Simulation summary

compound & space group & case & functional & remark & calculated Eg [eV] & expt. \\
\hline
As2STe2 & Cm & (010) surface, 3.9 Å film & r2SCAN meta-GGA & - & 1.5 & - \\
demicheleite-(I) (bismuth thioiodide) & - & (0 1 0) face, 8.3 Å thick layer & HSE06@PBE & - & 2.9 & bulk BiSI (Pnma): band gap 1.63 eV (band-edge photoluminescence peak at room temperature) \\
Au4NI & I-4m2 & (100) surface, 7.2 Å film & r2SCAN meta-GGA & - & 1.0 & - \\
K2Na2OI2 & I4/mmm & - & BLYP & - & 1.6 & - \\
HfSiC2 & - & (11-20)-oriented film, about 10 Å thick, orientation given in the ordered crystal's axes, with tantalum in place of the outermost hafnium & r2SCAN meta-GGA & - & 0.0 & - \\
scheelite-type potassium tetraoxotechnetate(VII) & I4_1/a & - & HSEsol & - & 4.8 & - \\
Ga2AlNP2 & - & (010) film, about 7 Å thick (on the ordered crystal's own axes) & SCAN & - & 2.0 & - \\
LiMg2Ga & Fm-3m & (110) surface, 4.6 Å film & DFT-LDA & - & 0.0 & - \\
chalcopyrite zinc tin antimonide(1 1 0) slab & - & 8.9 Å thick layer & HSE03 & - & 0.4 & bulk ZnSnSb2 (chalcopyrite, I-42d): band gap 0.4 eV (298 K) \\
Bi2O2Se & I4/mmm & (101) surface, 11.2 Å film & HSE06@PBE & - & 2.1 & - \\
AlB2N3 & P3m1 & - & HSEsol & - & 4.2 & - \\
LaMnSi & P4/nmm & - & DFT (PBE) & - & 0.0 & - \\
CsKCd2Cl6 & Fm-3m & - & DFT-LDA & - & 1.5 & - \\
β-Ag2Te & P21/c & - & vdW-DF-cx & - & 0.0 & band gap 0.06 eV (bulk) \\
Pd4AsP3Br4 & P1 & - & DFT (PBEsol) & doubtful: the gap is so narrow that the bands may be crossed or inverted & 0.1 & - \\
SnGeO4 & I4_1/a & - & HSE06@PBE & - & 3.0 & - \\
vacancy-ordered double perovskite cesium hexabromotellurate(IV) & - & - & DFT (PBE) & - & 2.2 & optical gap 1.9 eV (powder, absorption edge) \\
Li2NaAgS2 & P-4m2 & - & PBE0@PBE & - & 3.4 & - \\
SnHfSiO6 & P2 & - & PBE0 & - & 6.1 & - \\
SrCaPCl(1 1 0) slab & P4/mmm & 9.1 Å thick layer & HSE06 hybrid DFT & - & 1.6 & - \\
TiPtSi2(0 1 0) slab & Pmn2_1 & 5.5 Å thick layer & PBE+rVV10L & - & 0.0 & - \\
WMoIn2As2 & C2/m & (100) surface, 4.7 Å film & DFT (PBEsol) & - & 0.0 & - \\
CsTlI2(10-10) slab & P-3m1 & 4.5 Å thick layer & HSE06@PBE & - & 3.5 & - \\
Ga3PAs2(10-10) slab & P6_3mc & 6.8 Å thick layer & DFT (PBEsol) & - & 1.1 & - \\
K2Na2Pb2P3N & Fmm2 & - & DFT (PBEsol) & - & 0.0 & - \\
MgZnO2 & R3m & - & HSE06 hybrid DFT & - & 3.4 & Mg0.5Zn0.5O (alloy): band gap 4.5 eV (film) \\
NbVO5 & Cm & - & PBE0+D3(BJ)-ATM & - & 4.0 & - \\
InGaN2(1 1 0) slab & I-42d & 5.1 Å thick layer & PBE0@PBE & - & 2.2 & In0.5Ga0.5N (alloy, wurtzite, P63mc): band gap 1.75 eV (film, 295 K, optical absorption) \\
Si2GeO6 & C2 & - & HSE06@PBE & - & 6.5 & - \\
AsP & R3m & - & SCAN & - & 0.0 & AsP (alloy, Cmce): band gap 0.23 eV (FTIR absorption) \\
GeSi3(11-20) slab & P3m1 & hydrogen-terminated film, 9.6 Å thick & PBE0@PBE & - & 2.6 & - \\
indium(II) sulfide & P-6m2 & - & HSEsol & - & 1.5 & InS (orthorhombic, Pnnm): band gap 2.11 eV (single crystal, 10 K, optical absorption) \\